When CaPt(PO<sub>4</sub>)<sub>2</sub> [P-3] is calculated with DFT-r2SCAN, the shear modulus μ is 37.5 GPa, the Young's modulus of elasticity is 96.1 GPa, the Poisson ratio (ν) is 0.28, the ρ is 5.10 g/cc, the K is 73.2 GPa and the Ranganathan–Ostoja-Starzewski anisotropy index is 0.29.
We ran DFT-r2SCAN on YTh<sub>3</sub>P<sub>4</sub> [Pm-3m] and found that its absorptive part of the interband relative permittivity at 3 eV is 7.0 and its absorptive part of the interband relative permittivity at 5 eV is 10.
When AgZn<sub>4</sub>Ga [C2/m] is calculated with DFT-r2SCAN, the optical dielectric constant (real part, 633 nm) is -29 and the dielectric loss factor ε″ at 633 nm wavelength is 28.
We ran DFT-r2SCAN on Zr<sub>2</sub>Pt<sub>9</sub>Sn [P4/mmm] and found that its calculated electronic band gap is 0.00 eV.
When Cu<sub>2</sub>Zn<sub>5</sub> [C2/c] is calculated with DFT-r2SCAN, the N(E<sub>F</sub>) is 0.21 per eV per atom.
We ran DFT-r2SCAN on Fe<sub>3</sub>Pt<sub>12</sub>Al [P4/mmm] and found that its density of states at the Fermi level with spin-orbit coupling is 0.74 per eV per atom and its cohesive energy with SOC is 5.33 eV atom⁻¹.
We ran r2SCAN+rVV10 shifted to the HSE06 gap on GdScH<sub>2</sub>Cl<sub>4</sub> [P-6m2] and found that its refractive index for 589 nm light polarised normal to the c axis is 2.17 and its RI at 589 nm (along c) is 1.98.
Experiment gives GeI2 (P-6m2) a volume of 32.94 Å³/atom (diffraction). We ran r2SCAN+rVV10 on GeI2 [P63mc] and found that its average volume per atom is 35.6 Å³/atom.